Computed values

r2SCAN and r2SCAN+rVV10 predicts that TeSe₅ in C2 has a static relative permittivity of 15.2.
r2SCAN+U and HSE06 predicts that Cs₄CaNi₃F₁₂ in R3̄m has a static relative permittivity of 6.4.
r2SCAN+U and HSE06 predicts that Mn2(AsO4)(OH) in Pnnm has a static relative permittivity of 7.2.
DFT (r2SCAN) gives BaCaZnF₆ in Imma a static relative permittivity of 14.2.
DFT (r2SCAN) gives Sr3Ga3Ge2TaO14 in P321 a static relative permittivity of 13.9.
r2SCAN and r2SCAN+rVV10 gives rock salt KI a static relative permittivity of 4.7. Measurements on KI (Fm-3m) find a static permittivity of 4.94 (cubic, at 2 MHz).
r2SCAN+rVV10 and PBEsol+U predicts that Ba₂FeSbS₅ in Pnma has a static relative permittivity of 13.5.
r2SCAN+U and HSE06 gives ZnMnSnO₄ in P4₁22 a static relative permittivity of 10.6.
r2SCAN and r2SCAN+rVV10 gives Ba₂SmInSe₅ in Cmc2₁ a static relative permittivity of 13.4.
DFT (r2SCAN) predicts that Ti₃W₂O₁₂ in Pbcn has a static relative permittivity of 26.0.
DFT (r2SCAN) predicts that Sc₄N₂S₃ in C2/m has a static relative permittivity of 17.6.
r2SCAN and r2SCAN+rVV10 predicts that Sr₂GeP₂ in P2₁/c has a static relative permittivity of 15.8.
DFT (r2SCAN) predicts that KCu₂NbS₄ in Ama2 has a static relative permittivity of 10.3.
r2SCAN+U and HSE06 predicts that Fe₂ScF₉ in P3̄m1 has a static relative permittivity of 7.8.
r2SCAN and r2SCAN+rVV10 gives PdSeS in P2₁2₁2₁ a static relative permittivity of 14.1.
r2SCAN+U and HSE06 gives sigma-Ni₂P₂O₇ a static relative permittivity of 7.7.
r2SCAN and r2SCAN+rVV10 gives Ba2Ca3Sb4 in P21/c a static relative permittivity of 19.5.
r2SCAN+U and HSE06 gives Y₂MnO₄(AsO₄) in I4̄m2 a static relative permittivity of 10.8.
r2SCAN and HSE06 predicts that Mg3IrO6 in R-3 has a static relative permittivity of 15.2.
DFT (r2SCAN) gives Cu₂ZnSnS₄ in I4̄ a static relative permittivity of 11.8.
r2SCAN+U and HSE06 gives HfTiF6 in R-3m a static relative permittivity of 4.6.
DFT (r2SCAN) predicts that BaAg₂GeF₈ in P2/m has a static relative permittivity of 8.2.
r2SCAN+U and HSE06 predicts that Ag₂FeF₅ in Immm has a static relative permittivity of 8.4.
DFT (r2SCAN) gives BiInO3 in R3c a static relative permittivity of 31.4. When BiInO3 (Pnma) is measured, the static permittivity is 45 (film, impedance analyser).